We ran PBEsol on Cu2IrHg (P4/mmm) (remark: without LO-TO splitting) and found that its ω<sub>max</sub>(Γ) is 214 1/cm.
We ran PBEsol+D3(BJ) on CdI2-type SiS<sub>2</sub> (P-3m1) (+1% uniaxial strain along [11-20], other dimensions held) (remark: without LO-TO splitting) and found that its ω<sub>max</sub>(Γ) is 580 1/cm. Experimentally, unstrained SiS2 (bulk chain structure of edge-sharing tetrahedra, Ibam) has a highest zone-centre phonon of 630 cm⁻¹ (Raman).
When tetragonal GeO<sub>2</sub> (+3% shear strain between [001] and [100]) is calculated with MACE-MPA-0 (machine-learned potential) (remark: without LO-TO splitting), the ω<sub>max</sub>(Γ) is 776 1/cm. Experiment gives unstrained GeO2 (rutile, P42/mnm) a highest zone-centre phonon of 870 cm⁻¹ (single crystal, B2g, Raman).
When ordered ZnS<sub>0.2</sub>Se<sub>0.8</sub> (I4/mmm) is calculated with MACE-MPA-0 (machine-learned potential) (remark: without LO-TO splitting), the ω<sub>max</sub>(Γ) is 241 1/cm.
We ran r2SCAN on kesterite-type Cu<sub>2</sub>ZnSnS<sub>4</sub> (remark: without LO-TO splitting) and found that its ω<sub>max</sub>(Γ) is 344 1/cm. As measured, it has a highest zone-centre phonon of 352 cm⁻¹ (single crystal, polarised Raman scattering).
We ran vdW-DF3-opt1 on InY<sub>2</sub>Ag (P4/mmm) (remark: without LO-TO splitting) and found that its ω<sub>max</sub>(Γ) is 150 1/cm.
When Ga<sub>4</sub>PBi<sub>2</sub>Sb (R3m) is calculated with PET-OMAD-S (machine-learned potential) (remark: without LO-TO splitting), the ω<sub>max</sub>(Γ) is 323 1/cm.
We ran PET-OMat-S (machine-learned potential) on Cu₂InMnSe₄ (No. 121) (remark: without LO-TO splitting) and found that its ω<sub>max</sub>(Γ) is 240 1/cm.
We ran PBEsol on BaAg<sub>2</sub>Br<sub>8</sub> (I422) (remark: without LO-TO splitting) and found that its ω<sub>max</sub>(Γ) is 217 1/cm.
When BaRuAs (P4/nmm) is calculated with PBEsol (remark: without LO-TO splitting), the ω<sub>max</sub>(Γ) is 269 1/cm.
When NbMo<sub>3</sub>CN<sub>3</sub> (P3m1) is calculated with PBEsol (remark: without LO-TO splitting), the ω<sub>max</sub>(Γ) is 688 1/cm.
When Hf<sub>4</sub>W (I4/m) is calculated with PBEsol (remark: without LO-TO splitting), the ω<sub>max</sub>(Γ) is 157 1/cm.